Simulation summary

- CaSr11 (space group P4/mmm, tetragonal): DFT-PBEsol electronic density of states near the Fermi level (within about 0.4 eV) 1.354 states/eV per atom
- chromium tetraboride (CrB4) (space group Immm, orthorhombic): DFT-r2SCAN cell length a 2.849 Å, unit cell dimension b 4.732 Å, unit-cell edge length c 5.461 Å; vs measured: a = 2.872, b = 4.748, c = 5.486 Å (293 K, diffraction, on the paper's own axes)
- Sc3CAs (space group Cmcm, orthorhombic), Vac_As^× center, 30-atom simulation cell: r2SCAN+SOC electronic density of states near the Fermi level (within about 0.4 eV) 0.737 states/eV per atom
- Ga3Al3SbP2As3 (space group Cm): vdW-DF2 theoretical E_gap 0.41 eV
- Ag8Cu (space group P-1), (010) surface, 9.7 Å film: SevenNet-0 (machine-learned potential) γ_surf 0.87 J/m²
- InHf5 (space group P-62m, hexagonal), (10-10) face, d_slab = 14.1 Å: DFT (LDA) (remark: doubtful: it includes the strain energy of another functional's geometry) γ_surf 2.47 J/m²
- KTlO2 (space group R-3m), S substituting for O, 1 in 26: r2SCAN+D3(BJ)-ATM theoretical widest gap in the density of states around EF 1.306 eV, theoretical energy of the lowest unoccupied state relative to the highest occupied state 1.306 eV
- ZrHf2S3Se3 (space group P31m, trigonal), nanosheet, 3 layers thick: r2SCAN+D3(BJ) (remark: doubtful) E_vac − E_VBM 6.18 eV
- TaNaOCl4 (space group C2/m, monoclinic), nanosheet, 1 monolayer: r2SCAN+rVV10 hole effective mass mh* harmonically averaged over directions 2.108 mₑ
- Cu2V (space group Immm, orthorhombic): BEEF-vdW electronic density of states near the Fermi level (within about 0.4 eV) 0.962 states/eV per atom
- Pd12Hf3Mg (space group P4/mmm, tetragonal), Mg_Hf^× center (site 2 of 2), 32-atom simulation cell: DFT-r2SCAN mean outward relaxation of the nearest neighbours around the defect 0.004 Å, max. displacement of host atoms 0.057 Å
- Ti7V3Si6 (space group P-62m): PBEsol+DMFT largest long-lived d-shell local moment in the paramagnetic state 0.706 μ_B, largest equal-time local magnetic moment of any d shell 2.026 μ_B
- Rh2FeHf3 (space group P4/mmm, tetragonal): PET-OMat-S (machine-learned potential) modulus of rigidity (Hill average) 56.94 GPa, polycrystalline Young's modulus (Hill) 154.0 GPa, single-crystal elastic constant C11 242.9 GPa, single-crystal elastic constant C12 125.1 GPa, single-crystal elastic constant C13 140.2 GPa, single-crystal elastic constant C33 269.2 GPa
- GaAl2Sb3 (space group Cc): DFT-HSE06 theoretical E_gap 1.55 eV
- Ir3UB2 (space group P6/mmm, hexagonal), Rh_Ir center, sublattice concentration 1/18: DFT-PBEsol substitution energy -0.17 eV
- AlB2-type uranium diboride: HISS electronic density of states near the Fermi level (within about 0.4 eV) 0.380 states/eV per atom
- AlInSc (space group P-6m2, hexagonal), (11-20) face, d_slab = 7.0 Å: N12 (remark: doubtful) electronic density of states near the Fermi level (within about 0.2 eV) 0.748 states/eV per atom
- Sn3IrCa3 (space group P-1, triclinic), Ca_i^× center, 28-atom simulation cell: DFT-PBEsol electronic density of states near the Fermi level (within about 0.4 eV) 0.412 states/eV per atom
- Lu6IrO12 (space group R-3): optB88-vdW magnetic moment 0.16 Bohr magnetons per atom
- Sr2Pt4Ga3Bi (space group C222): BLYP electronic density of states near the Fermi level (within about 0.4 eV) 0.442 states/eV per atom
- Ni4PtFe2Mn (space group Amm2, orthorhombic): PBEsol+DMFT largest long-lived d-shell local moment in the paramagnetic state 3.530 μ_B, largest equal-time local magnetic moment of any d shell 3.694 μ_B
- CsLiMnTe2 (space group I-4m2), Cu substituting for Mn, 1 in 5: PBEsol+DMFT (remark: not the ground state) largest long-lived d-shell local moment in the paramagnetic state 4.761 μ_B, largest equal-time local magnetic moment of any d shell 4.788 μ_B
- MoWGe2, thin film exposing the (11-20) face, around 10 angstroms thick, outermost germanium swapped out for arsenic: DFT (LDA) workfunction 4.51 eV
- SnCaBa2Te4 (space group P2/m, monoclinic), Vac_Ca^× center, 32-atom cell, chemical potentials of the pure elements: optB88-vdW (remark: doubtful: it includes the strain energy of another functional's geometry) defect formation energy 5.60 eV